Calculated properties

Crystal & Space group & Case & Method & Result & expt. \\
\hline
CoFe & Pmm2 & ε_biax = -1% in the (001) plane & PBEsol & density of states within about 0.2 eV of the Fermi level 0.922 states/eV per atom; spin polarisation near the Fermi level -60.74 %; largest spin moment on one atom 2.577 μB; energy relative to the unstrained cell 3.056 meV/atom; mean in-plane stress, positive in tension -4.426 GPa & unstrained CoFe (Pm-3m): ordered moment 2.9 μB (for Fe) \\
WPO5 & Pnma & - & PBEsol & lattice constant a 11.23 Å; lattice constant b 5.324 Å; lattice constant c 6.642 Å; density 4.933 g/cm³; mean distance to the nearest neighbour 1.624 Å & a = 11.188, b = 5.228, c = 6.558 Å (single crystal, single-crystal X-ray diffraction at room temperature, on the paper's own axes) \\